DFT results

infinite-layer SrCuO2 [P4/mmm], uniaxially strained by +2.25% along [100], zero transverse strain; LDA; computed band gap: 0.00 eV [experiment: SrCuO2 (Cmcm): optical gap = 1.42 eV (roughly, for light polarised along the Cu–O chains, at 300 K, by optical absorption and photoreflectance, on a single crystal)]
InSb2 [P-3m1]; HSE; computed band gap: 0.00 eV
ordered Zr0.5Ti0.5Si [Pmn21]; HISS; computed band gap: 0.00 eV
SrGeO2 [Pmmn]; PBEsol+D3; computed band gap: 1.91 eV
ordered VSe0.75S1.25 [Cm]; HISS; computed band gap: 0.00 eV
Cu3Se2 [R32], keeping the Pd3Se2 lattice; LDA; computed band gap: 0.00 eV
ordered Mg0.5Zn0.5S [I-42d], at 3 GPa; DD-r2SCANH; computed band gap: 5.00 eV
BeCdGeTe4 [I-4]; HSE; computed band gap: 1.14 eV
TiPtPd2 [P4/mmm], keeping the HfPtPd2 lattice; HSE; computed band gap: 0.00 eV
ordered W0.75Mo0.25 [P4/mmm]; HSE; computed band gap: 0.00 eV
SrSnSe2 [Cm]; HSE; computed band gap: 0.78 eV
Cs3AuBr2 [I4/mmm]; HSE; computed band gap: 3.32 eV
B-type scandium oxide [C2/m], +0.75% strain applied along the [001] axis; r2SCAN+rVV10; computed band gap: 4.03 eV [experiment: unstrained Sc2O3 (Ia-3): band gap = 6.0 eV (approximate)]
ordered LiGaS1.5Se0.5 [C2]; r2SCAN+rVV10; computed band gap: 3.28 eV
Mo3Si4Ge2 [C2]; HISS; computed band gap: 0.57 eV
TlSbS3 [Cmc21]; optB86b-vdW; computed band gap: 0.00 eV